Calculated properties

Within DFT-PBEsol, N(C) (site 4 of 4) in Si8C5Ge3 [P-4] (on 1 of 10 sublattice sites) is found to have a lattice constant a of 4.834 Å, a lattice constant c of 9.353 Å, a mean distance from the doped site to its 4 nearest neighbours of 2.044 Å and a change in volume per atom of -0.343 %. Ga3Sb2P [Imm2] was studied in DFT (r2SCAN), where its lattice constant a equals 4.175 Å, its lattice constant b equals 12.52 Å, its lattice constant c equals 5.895 Å, its density equals 5.214 g/cm³, its mean distance to the nearest neighbour equals 2.464 Å and its shortest distance between two atoms equals 2.365 Å. A sheet of ZrS3 (zirconium sulfide) was studied in DFT-PBEsol, where its lattice constant a equals 3.602 Å, its lattice constant b equals 5.079 Å, its mean distance to the nearest neighbour equals 2.336 Å, its height between the outermost atoms equals 5.860 Å and its mean distance from Zr to its 8 nearest neighbours equals 2.619 Å. Within DFT (r2SCAN), CdPd7Si4 (cadmium palladium silicide) [Cm] (long dopant–dopant distance) (remark: doubtful: the cells may differ in a second way, such as a distortion that only some of them made, so their differences needn't come from the stated change) is found to have a lattice constant a of 12.69 Å, a lattice constant b of 7.087 Å, a lattice constant c of 11.26 Å and a shortest distance between the two Cd atoms of 2.853 Å. Within DFT-PBEsol, HfZr2NbN4 (hafnium zirconium niobium nitride) [P-6m2] is found to have a lattice constant a of 3.096 Å, a lattice constant c of 10.90 Å, a density of 9.358 g/cm³, a mean distance to the nearest neighbour of 2.231 Å and a shortest distance between two atoms of 2.212 Å. Within DFT (r2SCAN), Si4CGe3 [R3m] is found to have a lattice constant a of 3.733 Å and a lattice constant c of 36.78 Å. Within r2SCAN+D3(BJ), W2SSe3 [P-6m2] is found to have a lattice constant a of 3.264 Å and a lattice constant c of 25.82 Å. Pb3SSeTe [P3m1] was studied in DFT-PBEsol, where its lattice constant a equals 4.346 Å, its lattice constant c equals 10.64 Å, its density equals 8.204 g/cm³, its mean distance to the nearest neighbour equals 3.037 Å and its shortest distance between two atoms equals 2.978 Å. Within DFT-PBEsol, LiMg7 intermetallic [P-6m2] is found to have a lattice constant a of 3.168 Å, a lattice constant c of 20.30 Å, a density of 1.666 g/cm³, a mean distance to the nearest neighbour of 3.113 Å and a shortest distance between two atoms of 3.038 Å. Within DFT-PBEsol, Co3Pt2Ni3 intermetallic [Pmmm] is found to have a lattice constant a of 3.587 Å, a lattice constant b of 3.635 Å and a lattice constant c of 7.191 Å. Within PBE+D3(BJ), Ge5SiP6 [Cm] is found to have a lattice constant a of 14.47 Å, a lattice constant b of 3.657 Å, a lattice constant c of 8.980 Å, a density of 4.071 g/cm³, a mean distance to the nearest neighbour of 2.344 Å and a β of the conventional cell of 97.88 °. Ge(Co) in NiCo2S4 (nickel cobalt sulfide) [I4_1/amd] (on 1 of 8 sublattice sites) was studied in DFT-PBEsol, where its lattice constant a equals 6.560 Å, its lattice constant c equals 9.282 Å, its mean distance from the doped site to its 6 nearest neighbours equals 2.364 Å and its change in volume per atom equals 2.677 %. Within DFT (r2SCAN), Sc5InN6 (scandium indium nitride) [C2/m] is found to have a lattice constant a of 10.15 Å, a lattice constant b of 4.535 Å, a lattice constant c of 6.420 Å, a density of 5.019 g/cm³, a mean distance to the nearest neighbour of 2.235 Å and a β of the conventional cell of 108.5 °. Within DFT-PBE, Bi(Pb) in B1 PbSe (on 1 of 16 sublattice sites) is found to have a lattice constant a of 6.206 Å, a mean distance from the doped site to its 6 nearest neighbours of 3.034 Å and a change in volume per atom of -0.275 %. Within DFT-PBEsol, Ni substituting for Fe in BaFe2S4 [P63] (1 in 8) is found to have a lattice constant a of 5.947 Å, a lattice constant c of 10.95 Å, a mean distance from the doped site to its 4 nearest neighbours of 2.145 Å and a change in volume per atom of -1.155 %. Within DFT-PBEsol, CeCo2Si2 (cerium cobalt silicide) [I4/mmm] is found to have a lattice constant a of 3.881 Å, a lattice constant c of 9.727 Å, a density of 7.120 g/cm³, a mean distance to the nearest neighbour of 2.416 Å and a shortest distance between two atoms of 2.265 Å. Measurements on it find a = 3.96, c = 9.78 Å (diffraction). Bi substituting for Si (site 2 of 5) in SnSi5C6 [P3m1] (1 in 20) was studied in DFT-PBEsol, where its lattice constant a equals 3.191 Å, its lattice constant c equals 15.68 Å, its mean distance from the doped site to its 4 nearest neighbours equals 2.183 Å and its change in volume per atom equals 2.698 %. Within DFT-PBEsol, Au substituting for Sn in SnGeSeTe [R3m] (1 in 7) is found to have a lattice constant a of 4.126 Å, a lattice constant c of 21.20 Å, a mean distance from the doped site to its 3 nearest neighbours of 2.564 Å and a change in volume per atom of -0.650 %. Within DFT (r2SCAN), Bi(S) in antifluorite K2S (on 1 of 8 sublattice sites) is found to have a lattice constant a of 7.542 Å, a mean distance from the doped site to its 8 nearest neighbours of 3.481 Å and a change in volume per atom of 5.469 %. Within DFT-PBEsol, S(N) in Ti2AlN MAX phase (on 1 of 8 sublattice sites) is found to have a lattice constant a of 3.004 Å, a lattice constant c of 13.58 Å, a mean distance from the doped site to its 6 nearest neighbours of 2.228 Å and a change in volume per atom of 3.027 %. Pb(Li) (next to 2 Br and 4 Cl) in Li2ClBr [P4/mmm] (on 1 of 16 sublattice sites) was studied in DFT-PBE, where its lattice constant a equals 3.756 Å, its lattice constant c equals 6.240 Å, its mean distance from the doped site to its 6 nearest neighbours equals 3.145 Å and its change in volume per atom equals 15.58 %. Within r2SCAN+D3(BJ), As(S) (site 5 of 7) in W2Mo2S7Te [P3m1] (on 1 of 21 sublattice sites) is found to have a lattice constant a of 3.222 Å, a lattice constant c of 25.02 Å, a mean distance from the doped site to its 3 nearest neighbours of 2.534 Å and a change in volume per atom of 0.122 %. Within DFT (LDA), P substituting for O (next to 2 Al and 2 Lu) in LuAlO3 [R32] (4.17% P) is found to have a lattice constant a of 5.185 Å, a lattice constant c of 14.37 Å, a mean distance from the doped site to its 4 nearest neighbours of 2.355 Å and a change in volume per atom of 4.936 %. Within DFT-PBEsol, O(N) (site 5 of 5) in ZrNb5CN5 [P3m1] (20% O doping) is found to have a lattice constant a of 2.994 Å, a lattice constant c of 16.67 Å, a mean distance from the doped site to its 6 nearest neighbours of 2.299 Å and a change in volume per atom of 0.507 %. Within DFT (r2SCAN), I(Te) in Sn4S5Te2Se [Cm] (16.7% I doping) is found to have a lattice constant a of 13.30 Å, a lattice constant b of 7.650 Å, a lattice constant c of 7.851 Å, a mean distance from the doped site to its 4 nearest neighbours of 3.183 Å and a change in volume per atom of 0.333 %. Within DFT-PBEsol, Bi(Te) in ZnTe (zinc telluride) [P6_422] (8.33% Bi doping) is found to have a lattice constant a of 4.285 Å, a lattice constant c of 9.562 Å, a mean distance from the doped site to its 4 nearest neighbours of 2.673 Å and a change in volume per atom of 0.507 %. Within DFT-PBEsol, Zn substituting for Al in delafossite CuAlO2 [R-3m] (under +0.8% of biaxial strain in the (0001) plane, 1 in 7) is found to have a lattice constant a of 2.874 Å, a lattice constant c of 16.91 Å, a mean distance from the doped site to its 6 nearest neighbours of 2.057 Å and a change in volume per atom of 0.143 %. Within DFT (LDA), Ba2TiSnO6 (barium titanium tin oxide) [Fm-3m] is found to have a lattice constant a of 8.027 Å. BiSb3Se2Te4 [Cm] was studied in PBE+D3(BJ), where its lattice constant a equals 7.300 Å, its lattice constant b equals 4.215 Å and its lattice constant c equals 19.76 Å. Within DFT-PBE, B(C) (site 1 of 4) in 8H-SiC (3.12% B doping) is found to have a lattice constant a of 3.100 Å, a lattice constant c of 20.33 Å, a mean distance from the doped site to its 4 nearest neighbours of 1.958 Å and a change in volume per atom of 0.700 %. Within DFT-PBEsol, Sb substituting for Hf in HfTi2VO8 [P2] (1 in 4) is found to have a lattice constant a of 4.599 Å, a lattice constant b of 5.510 Å, a lattice constant c of 4.967 Å, a mean distance from the doped site to its 6 nearest neighbours of 2.007 Å and a change in volume per atom of -0.081 %. Within rVV10, ZrSSe [Cm] is found to have a lattice constant a of 12.07 Å, a lattice constant b of 7.525 Å, a lattice constant c of 6.512 Å, a density of 4.544 g/cm³, a mean distance to the nearest neighbour of 2.625 Å and a β of the conventional cell of 90.42 °.